First-principles data

Crystal & Space group & Functional & Bulk modulus [GPa] & observed \\
\hline
LaMnPd6 & Fm-3m & DFT-r2SCAN & 133 & - \\
MnFe3In4O12 & P-6m2 & r2SCAN+U & 188 & - \\
SrAuSF & Cmme & DFT-r2SCAN & 62 & - \\
tetradymite (Bi2Te2S) & R-3m & r2SCAN+D4 & 28 & - \\
Cu3MgGeTc3O12 & R3 & r2SCAN+U & 218 & - \\
Ca2Ru2O7 & Fd-3m & DFT-r2SCAN & 168 & - \\
BeB12N2 & R-3m & r2SCAN+rVV10 & 250 & - \\
CuFeGaRhO5 & Cmc21 & r2SCAN+U+rVV10 & 167 & - \\
Nd6Fe2Ga & Immm & DFT-r2SCAN & 42 & - \\
Ba2V5As5 & I4/m & DFT-PBEsol & 69 & - \\
Ca(BrO3)2 & P-3 & r2SCAN+rVV10 & 34 & - \\
LiCrB2O4(OH)2 & C2/c & r2SCAN+U & 132 & - \\
AcCo2Si2 & I4/mmm & DFT-r2SCAN & 92 & - \\
YAlO3 & Imma & DFT-r2SCAN & 207 & YAlO3 (Pnma): bulk modulus 192 GPa \\
Hf2Ti2VMn6Si & P-3m1 & DFT-r2SCAN & 69 & - \\
YCuGe & P63/mmc & r2SCAN+rVV10 & 99 & - \\
ZrTiVMn3 & P6_3mc & DFT (LDA) & 220 & - \\
Ti2C & R-3m & DFT-r2SCAN & 143 & - \\
Ti3NbMn6Al2 & P3m1 & DFT-r2SCAN & 81 & - \\
monoclinic wolframite-type CuWO4 & P2/c & r2SCAN+U & 151 & CuWO4 (triclinic cuproscheelite, P-1): bulk modulus 139 GPa (high-pressure powder x-ray diffraction) \\
Li2NiCoO4 & C2/c & r2SCAN+U & 155 & - \\
Ti4Cu9Zn3 & Pm-3m & DFT-r2SCAN & 150 & - \\
CoIn2AlO6 & Amm2 & DFT-r2SCAN & 192 & - \\
CaMg2Ga2N4 & Cm & DFT-r2SCAN & 130 & - \\